Within r2SCAN+U, FeRhO3 [R-3] is found to have a ΔH_f of -1.30 eV per atom.

KPF6 [R-3] was studied in HSE06, where its mean atomic volume equals 16.7 Å3/atom. Measurements on KPF6 (Pa-3) find a volume of 14.32 Å³/atom (diffraction).

LuPaRh2 [Pmn21] was studied in r2SCAN, where its net magnetic moment μ equals 0.00 Bohr magnetons per atom.

Within r2SCAN+U+rVV10, Li3TiCl6 [C2/m] is found to have a mean atomic volume of 19.7 Å3/atom.

Ra2BiNbO6 [Cm] was studied in HSE06, where its net magnetic moment μ equals 0.00 Bohr magnetons per atom.

Na4Sr5Mn2Te9 [I4/mmm] was studied in r2SCAN, where its largest local moment equals 4.24 μB, its spontaneous magnetization equals 0.00 T and its lowest energy among non-FM spin configurations, referenced to FM equals -168 meV per magnetic atom.

Within r2SCAN, YMgSi [P-62m] is found to have a ΔH_f of -0.56 eV per atom.

PbFCl-type BaHCl was studied in HSE06, where its mean atomic volume equals 23.4 Å3/atom. In experiments on BaHCl (P4/nmm), the volume is 23.29 Å³/atom (diffraction).

Mg2BeN2 [Ibam] was studied in HSEsol, where its ΔH_f equals -0.88 eV per atom.

Within HSE06, BaSrH2Cl2 [P4/nmm] is found to have a net magnetic moment μ of 0.00 Bohr magnetons per atom.

LuB3O6 [P21] was studied in PBE, where its density equals 5.81 g/cm^3 and its cohesion energy equals 6.81 eV per atom.

Ca3Fe2O5Br2 [Imm2] was studied in r2SCAN+U, where its calculated E_g (direct) equals 2.69 eV.

Within r2SCAN+D4, LiAlAsCl7 [P63mc] is found to have a density of 2.04 g/cm^3 and a signed distance to the hull of all other phases (positive above) of 70 meV/atom.

Within HSE06, TiPN3 [C2/c] is found to have a calculated E_gap of 1.66 eV.

Cs2NaInF6 [Fm-3m] was studied in r2SCAN, where its mean atomic volume equals 17.6 Å3/atom. Experimentally, it has a volume of 17.65 Å³/atom (diffraction).

Within r2SCAN, Tl5Mo6Te9 [Pm] is found to have a density of 7.40 g/cm^3, a signed distance to the hull of all other phases (positive above) of 61 meV/atom, a cohesion energy of 3.52 eV per atom and an electronic density of states at the Fermi level N(E_F) of 0.06 per eV per atom.